According to AM05, MnCoNi₂Al₄ [P4/mmm] has a calculated E_gap of 0.0 eV.

At the GGA-PBEsol level, Ca₂Ti₂As₂OCl₂ [I4/mmm] (+1.5% biaxial strain in the (001) plane) shows a calculated E_gap of 0.0 eV.

At the HSE06+D3(BJ) level, zirconium(IV) selenide (ZrSe₂) [R3m] (on the lattice of MoSe2) shows a calculated E_gap of 0.0 eV. As measured, unstrained ZrSe2 (1T, P-3m1) has a band gap of 1.1 eV.

According to LDA, NbMo₃CN₃ [P3m1] (+2.4% biaxial strain in the (0001) plane) has a calculated E_gap of 0.0 eV.

At the LDA level, Ir4Zn3In3 [P2/m] shows a calculated E_gap of 0.0 eV.

At the r²SCAN level, zinc-blende GaSb [F-43m] (-2.4% biaxial strain in the (001) plane, other dimensions held) (remark: doubtful) shows a calculated E_gap of 0.7 eV. As measured, unstrained GaSb (zincblende, F-43m) has a band gap of 0.7 eV (300 K).

According to HSE, SnGe₂S₃ [P2₁/m] (on the lattice of SnGe2Se3) has a calculated E_gap of 0.8 eV.

At the r²SCAN level, CrB-type vanadium monoboride (-2.25% uniaxial strain along [100]) shows a calculated E_gap of 0.0 eV. When unstrained VB (Cmcm) is measured, the band gap is 0 eV (metallic, no gap).

At the optB86b-vdW level, C2H6Hg [P21/c] shows a calculated E_gap of 4.0 eV.

According to HISS, VCr₇ [I4/mmm] has a calculated E_gap of 0.0 eV.

At the TASK level, rock-salt ZnTe [Fm-3m] shows a calculated E_gap of 0.0 eV. As measured, ZnTe (cubic, F-43m) has a band gap of 2.2 eV (298 K).

At the rev-vdW-DF2 level, arsenic monoselenide (AsSe) [P2₁/c] shows a calculated E_gap of 0.8 eV. Experimentally, AsSe (amorphous) has an optical gap of 1.55 eV (298 K, photon energy where absorption coefficient is about 8 cm-1, optical transmission).

At the BEEF-vdW level, Y2Sc2BiSe3 [Cmmm] (on the lattice of Y2Sc2BiTe3) shows a calculated E_gap of 0.0 eV.

At the N12-SX level, gold monosulfide (AuS) [P2₁/c] shows a calculated E_gap of 1.1 eV.

According to PBEsol+D3(BJ)-ATM, CBrN [Pmmn] has a calculated E_gap of 4.8 eV.

According to PBEsol+DMFT, CoIn [Pm-3m] has a calculated E_gap of 0.0 eV.

According to HSE, MgTi₃Ru₄ [R3̄m] (+2% biaxial strain in the (0001) plane) has a calculated E_gap of 0.0 eV.

At the HSE level, SnSe [Pm-3m] (on the lattice of SnTe) shows a calculated E_gap of 0.0 eV. When unstrained SnSe (orthorhombic distorted rock salt) is measured, the band gap is 0.9 eV (300 K, indirect).

According to GGA-PBEsol, chalcopyrite silver aluminum disulfide (+4.5% shear strain between [110] and [001]) has a calculated E_gap of 1.8 eV. In experiments on unstrained AgAlS2 (I-42d), the band gap is 3.13 eV (single crystal, room-temperature gap).

According to HSE, Sn₄Hg₂S₃Te₃ [Pm] (at 3 GPa) has a calculated E_gap of 0.8 eV.

At the optB86b-vdW level, Rh₇Ag [Fm3̄m] (-2.4% biaxial strain in the (001) plane) shows a calculated E_gap of 0.0 eV.

According to r2SCAN+rVV10, BaSrCuO₂F₂ [Cmcm] has a calculated E_gap of 0.0 eV.

According to GGA-PBEsol, Sc3RhCo2 [I4/mmm] has a calculated E_gap of 0.0 eV.

At the HSE level, Cs₂CaPb₂Te₄ [C2/m] shows a calculated E_gap of 1.3 eV.

At the r2SCAN+D3(BJ) level, C₇H₈N₂O₂ [P1̄] shows a calculated E_gap of 2.6 eV.

At the LDA level, MgCdZn₄O₆ [P3] shows a calculated E_gap of 0.9 eV.

At the WC level, In₂Pt [I4/mcm] shows a calculated E_gap of 0.0 eV.

According to GGA-PBEsol, VIn3O6 [R3] (spins alternating (10-10) planes) has a calculated E_gap of 0.0 eV.

According to optPBE-vdW, LiSeAsS [Cm] has a calculated E_gap of 0.7 eV.

At the LDA level, germanium(IV) selenide (GeSe₂) [R3̄m] shows a calculated E_gap of 0.0 eV. In experiments on GeSe2 (amorphous, glass), the optical gap is 2.24 eV (approximate).

According to r²SCAN, ZrSi₃O₈ [Cmmm] has a calculated E_gap of 3.5 eV.

At the QSGW level, Sn₂HfPbO₆ [P4mm] shows a calculated E_gap of 3.7 eV.